LiO2 (Pnnm): calculated and measured properties

Volume
- lab: 9.61 Å³/atom (diffraction)
- calculated, a learned potential, on a structure that the potential relaxed and DFT didn't, by a learned potential, on a structure that it relaxed and DFT didn't: 9.09 Å³/atom